HSE gives CsMnFeS3 [C2221] an E_f of -1.07 eV per atom. HSE gives F6K2NiPd [P4/mmm, no. 123] an E_f of -2.35 eV per atom. r²SCAN gives F4NaSc [P2/c, no. 13] an E_f of -3.85 eV per atom. r²SCAN predicts that GdIr4Mg [F-43m, no. 216] has an E_f of -0.56 eV per atom. r²SCAN gives Co3P [I-4, no. 82] an E_f of -0.26 eV per atom. r²SCAN predicts that Mn2O6ReV [P2_1/c, no. 14] has an E_f of -2.01 eV per atom. r²SCAN predicts that CuPdSn [Pnma, no. 62] has an E_f of -0.21 eV per atom. r²SCAN predicts that Ba2KN3Zn2 [I4/mmm, no. 139] has an E_f of -0.38 eV per atom. r2SCAN+U gives CrK2O6Re [R3, no. 146] an E_f of -2.07 eV per atom. r²SCAN gives Li2S [P6_3/mmc, no. 194] an E_f of -1.37 eV per atom. As measured, Li2S (Fm-3m) has a formation enthalpy of -1.52 eV/atom (298 K). r²SCAN gives Cs2F6FeIn [Fm-3m, no. 225] an E_f of -2.67 eV per atom. r²SCAN predicts that BrClCo [Pmn2_1, no. 31] has an E_f of -0.77 eV per atom. r2SCAN+rVV10 predicts that Br6PuTl2 [P-31m, no. 162] has an E_f of -1.29 eV per atom. r²SCAN gives La2NiO6Sc [P2_1/c, no. 14] an E_f of -3.11 eV per atom. r²SCAN gives AlLa2Pt2 [P4/mbm, no. 127] an E_f of -1.06 eV per atom. GGA-PBE gives Fe6Sn6Zr [P6/mmm, no. 191] an E_f of -0.07 eV per atom. GGA-PBE predicts that V2Ga5 [P4/mbm] has an E_f of -0.23 eV per atom. Measurements on it find a formation enthalpy of -116 kJ/mol (powder, 298 K, direct synthesis calorimetry). r²SCAN gives CsMnN [P4/nmm] an E_f of -0.32 eV per atom. r2SCAN+D4 gives Cl6I3P [P1, no. 1] an E_f of -0.51 eV per atom. r²SCAN gives AsBO3 [P2_13, no. 198] an E_f of -1.89 eV per atom. r²SCAN predicts that Fe2Ge2Mg [I4/mmm, no. 139] has an E_f of 0.00 eV per atom. r2SCAN+U predicts that FLi2NiO2 [C2/m, no. 12] has an E_f of -2.06 eV per atom. r2SCAN+rVV10 gives Cs2Zr(BO3)2 [R-3m] an E_f of -2.84 eV per atom. r2SCAN+rVV10 predicts that Hg2S [Pnma] has an E_f of -0.10 eV per atom. r²SCAN predicts that FeScO3 [P63cm] has an E_f of -2.75 eV per atom. r²SCAN predicts that BiSnS2 [R-3m] has an E_f of -0.21 eV per atom. r²SCAN gives LiPdPb [P63/mmc] an E_f of -0.42 eV per atom. r²SCAN gives PaNiSi [P63/mmc] an E_f of -0.70 eV per atom. r²SCAN predicts that BBiPmRh6 [F-43m, no. 216] has an E_f of -0.41 eV per atom. HSE predicts that Eu2NO [P4/mmm, no. 123] has an E_f of -1.73 eV per atom. r²SCAN predicts that F6Li2Mn [Im-3, no. 204] has an E_f of -2.79 eV per atom. r2SCAN+rVV10 predicts that α-O5V2 [Pmmn, no. 59] has an E_f of -2.49 eV per atom. Measurements on it find a formation enthalpy of -1550 kJ/mol, or -2.295 eV/atom (298 K, Kubaschewski thermochemical tables).